At the DFT (r2SCAN) level, a neutral H_{i} center in GeSi5 [R3] (48 atoms per supercell) shows a computed widest gap in the density of states around EF of 0.339 eV and a computed occupied-unoccupied gap of 0.000 eV.

At the hybrid DFT (HSE06) level, a Sr_{La} center in LaGe2TaO8 [I-4] (1/4 substitution) (remark: doubtful: the run may have ended in a false, metastable or unconverged electronic or spin state) shows a computed widest gap in the density of states around EF of 4.686 eV, a computed occupied-unoccupied gap of 0.000 eV, a total spin moment per cell of 0.000 μB and a maximum local spin moment of 0.027 μB.

According to DD-r²SCANH, Ga4BAs5 [I-4] has a computed widest gap in the density of states around EF of 1.768 eV and a computed occupied-unoccupied gap of 1.768 eV.

According to hybrid DFT (HSE06), a neutral Se_{S} center in Ga2SSe2 [Imm2] (45 atoms per supercell) has a computed widest gap in the density of states around EF of 2.227 eV and a computed occupied-unoccupied gap of 2.227 eV.

At the r²SCAN+rVV10 level, a neutral V_{Al} center (site 3 of 3) in Al3Sc4N7 [Cm] (42 atoms per supercell) (remark: doubtful: the moment doesn't fit the electron count, so bands are partly filled on this k-mesh) shows a computed widest gap in the density of states around EF of 0.905 eV and a computed occupied-unoccupied gap of 0.000 eV.

According to hybrid DFT (HSE06), GaCuBe2Se4 [I-42m] has a computed widest gap in the density of states around EF of 2.816 eV and a computed occupied-unoccupied gap of 2.816 eV.

At the r²SCANh level, Eu2H3Br [P-3m1] (remark: doubtful) shows a computed widest gap in the density of states around EF of 0.660 eV and a computed occupied-unoccupied gap of 0.660 eV.

According to rVV10, a Cu_{S} center in SO3 [P21/c] (1/8 substitution) (remark: doubtful: the cell isn't fully relaxed) has a computed widest gap in the density of states around EF of 3.236 eV and a computed occupied-unoccupied gap of 0.147 eV.

At the hybrid DFT (HSE06) level, a P_{O} center (site 3 of 4) in Nb2Li6O7 [P-1] (x_P = 7.14%) shows a computed widest gap in the density of states around EF of 1.064 eV and a computed occupied-unoccupied gap of 0.000 eV.

According to optB88-vdW, Rh substituting for In in InSiTe3 [P-31m] (1 in 6) has a computed widest gap in the density of states around EF of 0.482 eV and a computed occupied-unoccupied gap of 0.482 eV.

At the hybrid DFT (HSE06) level, Ta substituting for V in FrVN2 [Fd-3m] (1 in 8) shows a computed widest gap in the density of states around EF of 1.393 eV and a computed occupied-unoccupied gap of 1.393 eV.

At the hybrid DFT (HSE06) level, ordered Rb0.5K2.5P [P3m1] shows a computed widest gap in the density of states around EF of 0.783 eV and a computed occupied-unoccupied gap of 0.783 eV.

At the hybrid DFT (HSE06) level, Ir substituting for V in LaVO4 [P21/c] (1 in 4) shows a computed widest gap in the density of states around EF of 2.717 eV and a computed occupied-unoccupied gap of 2.717 eV. When undoped LaVO4 (monoclinic monazite, P21/c) is measured, the band gap is 3.4 eV (powder, 300 K, diffuse reflectance).

At the DFT-PBEsol level, a S_{N} center (site 4 of 4) in ordered Ga0.75Al0.25N [R3m] (1/16 substitution) shows a computed widest gap in the density of states around EF of 1.543 eV and a computed occupied-unoccupied gap of 0.000 eV. Measurements on Ga0.75Al0.25N (alloy) find an optical gap of 4.2 eV (film, nanostructure, 10 K, approximate absorption edge, waveguide layer in GaN quantum dot heterostructure, photoluminescence excitation).

According to rMS-RPBEl, LiNbO3-type MgTiO3 [R3c] has a computed widest gap in the density of states around EF of 3.738 eV and a computed occupied-unoccupied gap of 3.738 eV. As measured, MgTiO3 (geikielite, R-3) has a band gap of 3.7 eV.

At the LAK level, a 2D sheet of Sn2Ti2ZrSe10 shows a computed widest gap in the density of states around EF of 0.765 eV and a computed occupied-unoccupied gap of 0.765 eV.

According to DFT (r2SCAN), a Sn_{Bi} center in Bi2Au3KRb2 [R-3m] (1/8 substitution) has a computed widest gap in the density of states around EF of 0.436 eV and a computed occupied-unoccupied gap of 0.000 eV.

According to DD-r²SCANH, a Se_{O} center (site 1 of 4) in Ga4CaO7 [C2/c] (1/14 substitution) has a computed widest gap in the density of states around EF of 4.169 eV and a computed occupied-unoccupied gap of 4.169 eV.

At the CAM-B3LYP level, Cu substituting for Zn in NaLiZnO2 [P3m1] (1 in 9) (remark: doubtful) shows a computed widest gap in the density of states around EF of 6.064 eV.

At the DFT (r2SCAN) level, P substituting for O (site 1 of 2) in RuC4O4 [Ibam] (1 in 16) shows a computed widest gap in the density of states around EF of 2.067 eV and a computed occupied-unoccupied gap of 0.000 eV.

According to DFT-PBEsol, HgCd2MgTe4 [I-42m] has a computed widest gap in the density of states around EF of 0.715 eV and a computed occupied-unoccupied gap of 0.715 eV.

At the r²SCANh level, Sn3HfSSe7 [P3m1] shows a computed widest gap in the density of states around EF of 1.323 eV and a computed occupied-unoccupied gap of 1.323 eV.

According to HSE06+D3(BJ), a neutral V_{P} center in SiP [P-3m1] (36 atoms per supercell) has a computed widest gap in the density of states around EF of 0.220 eV and a computed occupied-unoccupied gap of 0.000 eV. When undoped SiP (Cmc21) is measured, the band gap is 1.71 eV.

At the DFT (LDA) level, ordered Mg0.375Zn0.625S [P3m1] shows a computed widest gap in the density of states around EF of 1.999 eV and a computed occupied-unoccupied gap of 1.999 eV.